* cubic SrBr2 (space group Fm-3m), in the BaBr2 lattice: DFT (r2SCAN) calculated lowest direct bandgap 4.837 eV
* rhombohedral Sr2PtAl (space group R3m), +2% [11-20] uniaxial strain, lateral dimensions fixed: hybrid DFT (HSE06) calculated E_gap 0.0 eV
* hexagonal VGe2 (space group P6222), in the TiGe2 lattice: DFT (r2SCAN) lowest zone-center optical phonon frequency (negative if imaginary) 110.4 cm⁻¹
* ScCo2Sn (space group Fm-3m): PET-OMat-S (machine-learned potential) lowest zone-center optical phonon frequency (negative if imaginary) 183.4 cm⁻¹
* orthorhombic RuAu3 (space group Cmmm): PET-MAD-S 1.6 (machine-learned potential) lowest zone-center optical phonon frequency (negative if imaginary) 56.00 cm⁻¹
* tetragonal ordered InP0.2As0.8 (space group I-4m2): SOGGA11 (remark: without LO-TO splitting) maximum zone-center phonon frequency (no LO-TO splitting) 291 cm⁻¹
* trigonal In2AlP2As (space group P3m1), -1.5% equibiaxial strain in (0001): DFT (PBEsol) lowest zone-center optical phonon frequency (negative if imaginary) 45.81 cm⁻¹, direction-averaged lattice contribution to the thermal conductivity at 300 K 30.65 W/m-K, κL perpendicular to c at 300 K 32.83 W/m-K, c-axis lattice thermal conductivity at 300 K 26.27 W/m-K, mean phonon thermal conductivity κph at 300 K, excluding phonon-isotope scattering 30.74 W/m-K
* tetragonal Li2MgGeTe4 (space group I-4), +1% equibiaxial strain in (001): DFT (PBEsol) (remark: without LO-TO splitting) maximum zone-center phonon frequency (no LO-TO splitting) 340 cm⁻¹
* trigonal MgScPt2Ga2 (space group P-3m1): r²SCAN+rVV10 (remark: doubtful: it includes the strain energy of another functional's geometry) formation energy from the elements -0.9 eV per atom
* rhombohedral LaCuO3, -1.5% (10-10) biaxial strain, out-of-plane dimension fixed: DFT (r2SCAN) (remark: without LO-TO splitting) maximum zone-center phonon frequency (no LO-TO splitting) 633 cm⁻¹
* NaBGeO4 (space group I-4): hybrid DFT (HSE06) calculated E_gap 6.6 eV
* monoclinic LiAg2NbSe2S2 (space group P2): vdW-DF3-opt1 V/N 27 Å^3/atom
* InGa4As2P3 (space group R3m): hybrid DFT (HSE06) formation energy from the elements -0.4 eV per atom
* hexagonal SrZnOTe (space group P63mc), +1.5% equibiaxial strain in (10-10): hybrid DFT (HSE06) calculated E_gap 2.7 eV
* BaZrS3 (space group C2/m): HSEsol calculated E_gap 0.9 eV; vs lab value: BaZrS3 (Pnma): band gap 1.92 eV (single crystal, 295 K, band-to-band photoluminescence)
* cubic ordered TaGe0.25Sn0.75 (space group P-43m): rev-vdW-DF2 calculated E_gap 0.0 eV
* monoclinic NaO3 (space group P21), +1% [001] uniaxial strain, lateral dimensions fixed: DFT (LDA) calculated E_gap 0.0 eV
* monoclinic Ga3BiSe4Te2 (space group Cm): r²SCAN+rVV10 V/N 28 Å^3/atom
* monoclinic Li2MgThTe4 (space group P2/m): hybrid DFT (HSE06) Debye temperature from elastic constants 195.5 K
* tetragonal IrCu7 (space group P4/mmm): DFT (PBEsol) formation energy from the elements 0.1 eV per atom
* orthorhombic Nb3Ru6In2Ga (space group Immm): optB88-vdW (remark: doubtful: it includes the strain energy of another functional's geometry) formation energy from the elements -0.3 eV per atom
* tetragonal Mg8Cu2AlZn (space group P422), +1% [001] uniaxial strain, lateral dimensions fixed: DFT (PBEsol) lowest zone-center optical phonon frequency (negative if imaginary) 99.86 cm⁻¹
* cubic ordered Mg0.25Zn0.75O (space group P-43m), pressurized to 4 GPa: DD-r²SCANH calculated lowest direct bandgap 3.965 eV; vs lab value: Mg0.25Zn0.75O (alloy, wurtzite, P63mc): band gap 3.8 eV (film, 300 K, optical absorption)
* monoclinic BaSrSn2S4 (space group P2/m): PET-OMat-S (machine-learned potential) polycrystalline shear modulus in the Voigt-Reuss-Hill approximation 26.46 GPa, modulus of elasticity (Hill average) 67.45 GPa, Poisson's ratio (Hill) 0.275, polycrystalline longitudinal elastic wave velocity vl 4.429 km s⁻¹, transverse acoustic velocity vT in polycrystalline form 2.469 km s⁻¹, Debye temperature from elastic constants 268.8 K